DFT results

1. Na2Te5 (C2/m): WC DOS near EF (about ±0.2 eV) 0.099 states/eV per atom
2. tetragonal Al2InN4Sc (P-4m2): BLYP me* 0.28 m_e
3. tetragonal In2Pd (I4/mcm), (100) in-plane biaxial strain of +1.6%, no out-of-plane cell relaxation: vdW-DF-cx (remark: doubtful) DOS near EF (about ±0.2 eV) 0.387 states/eV per atom
4. LiBa2NS (P4/mmm): HSE06 hybrid DFT (remark: doubtful) calculated Eg 0.50 eV
5. monoclinic ordered In0.5Ga0.5Sb (Cm): GGA-PBEsol (remark: without LO-TO splitting) highest phonon wavenumber at q = 0 (without LO–TO splitting) 207 cm-1
6. chalcopyrite BeGeN2: MS1 me* 0.38 m_e
7. YZn4Ag (F-43m): PET-OMat-S (machine-learned potential) ΔEf -0.21 eV/atom
8. monoclinic BaNbO6Ta (Cm): G0W0+BSE ground-state direct-exciton binding energy 1.130 eV, lowest bright exciton energy 5.318 eV, n at 589 nm including e–h interaction 1.987
9. FeB-type SiTi (Pnma), +1.6% equibiaxial strain in (100): PBEsol+DMFT largest persistent d-electron local moment in the paramagnet 0.000 Bohr magnetons, maximum short-time (τ = 0) d-shell moment 1.638 Bohr magnetons, quasiparticle mass renormalization 1.140
10. Co3Si (P63/mmc), +1% biaxial strain in the (10-10) plane: DFT-LDA calculated Eg 0.00 eV; vs measured: unstrained Co3Si (phase not stated): band gap = 0 eV (metallic, no gap)
11. hexagonal Pd3Si2Zr (P6/mmm): AM05 atomic volume 15.6 Å3/atom
12. tetragonal AuPdZr4 (I422): r2SCAN meta-GGA DOS near EF (about ±0.2 eV) 0.925 states/eV per atom
13. trigonal Cd2MgS4Zn (P3m1): PET-MAD-S 1.6 (machine-learned potential) lowest zone-centre optic mode frequency (negative when imaginary) 34.41 cm-1, directionally averaged lattice thermal conductivity κL at 300 K 7.005 W/(m·K), κL perpendicular to c at 300 K 8.119 W/(m·K), c-axis component of the lattice thermal conductivity tensor at 300 K 4.778 W/(m·K), mean phonon thermal conductivity κph at 300 K, excluding phonon-isotope scattering 7.239 W/(m·K)
14. rhombohedral CaRaSe2 (R-3m): rSCAN atomic volume 32.7 Å3/atom
15. tetragonal B2PSb (I-42d): PET-OMAD-S (machine-learned potential) C44 113.0 GPa, Poisson's ratio from the Hill-averaged bulk and shear moduli 0.217, HV (empirical estimate) 14.17 GPa, isotropic aggregate VP 7.157 km s⁻¹, transverse elastic wave velocity in the polycrystal 4.301 km s⁻¹, θD from elastic constants 583.9 K
16. orthorhombic ordered AlP0.5As0.5 (Pmc2_1), +1% [100] uniaxial strain: DFT-LDA calculated minimum direct energy gap 1.569 eV
17. wurtzite Si0.5Ge0.5, at a pressure of 4 GPa: HSE06 hybrid DFT lowest zone-centre optic mode frequency (negative when imaginary) 71.10 cm-1
18. triclinic Ag4LaTe8Y3 (P1): optB88-vdW calculated Eg 0.77 eV
19. L21 AgAuZn2: PET-OMat-S (machine-learned potential) ΔEf -0.16 eV/atom
20. NaScPb2O6 (R3), +0.5% biaxial strain in the (10-10) plane: r2SCAN meta-GGA static relative permittivity 15.4
21. monoclinic Cs2F4O2Os (C2/m), +1.2% [001] uniaxial strain: OFR2 calculated minimum direct energy gap 1.279 eV
22. tetragonal ordered MgSe0.5S0.5 (P-4m2), 3/3 superlattice: B1WC calculated Eg 3.76 eV
23. NiAs-type CrTe (P63/mmc): r2SCAN meta-GGA atomic volume 23.7 Å3/atom; vs measured: volume = 21.31 Å³/atom (diffraction)
24. BaCa3S4 (Cmmm), +1.5% shear strain between [001] and [100]: GGA-PBEsol (remark: without LO-TO splitting) highest phonon wavenumber at q = 0 (without LO–TO splitting) 274 cm-1